{"compound": "ordered Cs0.5Rb0.5I", "system": "slab cut parallel to the (11-20) plane, ≈11-Å-thick layer, film plane {110} in the underlying cubic frame, outermost Rb exchanged for K", "method": "GGA-PBE", "mean nearest-neighbor separation [Å]": 3.607, "geometric thickness (center to center of the outermost atoms) [Å]": 8.067, "nearest-neighbour distance from a substitution site to the rest of the slab [Å]": 3.464}
{"compound": "ordered Hf0.75Ti0.25Se2", "system": "neutral Se_Hf in a sheet, pure-element reservoirs, 36-atom supercell", "method": "GGA-PBE", "E_f [eV]": 4.75}
{"compound": "Ge2Bi3SbTe8", "space_group": "Pm", "method": "rev-vdW-DF2", "hole conductivity effective mass (directional harmonic mean) [m_e]": 0.080}
{"compound": "intermetallic NiFe", "space_group": "C2/m", "system": "(100) face, 8.2 Å thick film", "method": "LDA", "net magnetic moment μ [μB per atom]": 1.73}
{"compound": "intermetallic Sc2Ni2Sn", "space_group": "P4/mbm", "method": "PET-OMat-S (machine-learned potential)", "volume per atom [Å3/atom]": 17.1, "observed": "volume = 17.00 Å³/atom (diffraction)"}
{"compound": "Al2CNZr4", "space_group": "P-3m1", "system": "neutral Va_N, periodic cell with 32 atoms", "method": "LDA", "DOS near EF (about ±0.4 eV) [states/eV per atom]": 0.502}
{"compound": "CoNi4Al5", "space_group": "P4/mmm", "method": "SevenNet-0 (machine-learned potential)", "formation energy per atom [eV per atom]": -0.67}
{"compound": "VCoSi", "space_group": "Pnma", "system": "(010) surface, 3.5 Å film", "method": "PET-OMat-S (machine-learned potential)", "surface energy [J/m2]": 2.46}
{"compound": "intermetallic Al12AgAu3", "space_group": "Im-3m", "method": "EAM (force field)", "G_Hill [GPa]": 24.37, "Young's modulus (Voigt–Reuss–Hill average) [GPa]": 67.10, "largest normal-mode wavenumber at the simulation cell's Brillouin-zone center [cm-1]": 265.2, "mixing enthalpy with respect to Pm-3m Al3Ag and Pm-3m Al3Au [meV atom⁻¹]": -1.900, "Hill-averaged Poisson ratio": 0.377, "polycrystalline longitudinal sound velocity [km s⁻¹]": 4.419}
{"compound": "Al5GaSe4Te2", "system": "2D form", "method": "HSE06@PBE", "calculated E_gap [eV]": 2.50}
{"compound": "CrCl3", "system": "sheet", "method": "HSE", "ionization potential (IP) [eV]": 8.39}
{"compound": "ordered Ga0.5Al0.5N", "space_group": "P3m1", "system": "(11-20) face, 7.9 Å thick film", "method": "LDA", "calculated E_gap [eV]": 2.12}